Computed values

1. CsCl-type CaTl (Pm-3m): r2SCAN formation energy -0.53 eV/atom; vs expt.: formation enthalpy -163.2 kJ/mol
2. tetragonal KAl2F7 (P4/mbm): r2SCAN formation energy -3.73 eV/atom
3. trigonal RbNaCdSe2 (P3m1): r²SCAN+rVV10 formation energy -1.11 eV/atom
4. monoclinic SbBO3 (C2): PBE formation energy -1.83 eV/atom
5. Tl2Ag2HfSe4 (C222): r²SCAN+rVV10 formation energy -0.68 eV/atom
6. orthorhombic Sr2PdO3 (Immm): HSE06 formation energy -2.13 eV/atom
7. hexagonal SrAg5 (P6/mmm): PBE formation energy -0.20 eV/atom
8. tetragonal Ag2TiBr2F4 (I4/mmm), spin polarization neglected: r²SCAN+rVV10 formation energy -2.17 eV/atom
9. monoclinic MnCo2N (C2): r2SCAN formation energy -0.02 eV/atom
10. NaAlS2 (Pna21): r²SCANh formation energy -1.44 eV/atom
11. hexagonal ytterbium telluride (P63/mmc): PBE formation energy -1.50 eV/atom
12. TiOF (Pmmn): r²SCAN+rVV10 formation energy -3.35 eV/atom
13. K3Ta3O6(BO3)2 (P-62m): HSE06 formation energy -2.73 eV/atom
14. tetragonal yttrium oxytelluride (I4/mmm): HSE06 formation energy -3.14 eV/atom
15. tetragonal SnBrF3 (P4/mbm): r²SCAN+rVV10 formation energy -2.15 eV/atom
16. tetragonal MnTiN2 (I41/amd): r2SCAN formation energy -1.24 eV/atom
17. VReBr6 (P-31m): r²SCAN+U formation energy -0.76 eV/atom
18. rhombohedral manganese disulfide (R-3m): r2SCAN formation energy -0.77 eV/atom; vs expt.: MnS2 (Pa-3): formation enthalpy -225.71 kJ/mol (298 K)
19. Ca4Y2Mg3Al9 (R-3m): r2SCAN formation energy -0.33 eV/atom
20. tetragonal ordered ZnSe0.5S0.5 (I-42d): HSEsol formation energy -0.91 eV/atom
21. Sr2BiH (P4/nmm): r²SCAN+rVV10 formation energy -1.01 eV/atom
22. orthorhombic Mo2Ir (Cmcm): r²SCAN+rVV10 formation energy 0.01 eV/atom
23. LuOCl (C2/m): r2SCAN formation energy -3.35 eV/atom; vs expt.: LuOCl (R-3m): formation enthalpy -987.3 kJ/mol, or -3.411 eV/atom (solution calorimetry in 1.000 N HCl)
24. triclinic Lu2NbO5(OH) (P-1): r2SCAN formation energy -3.16 eV/atom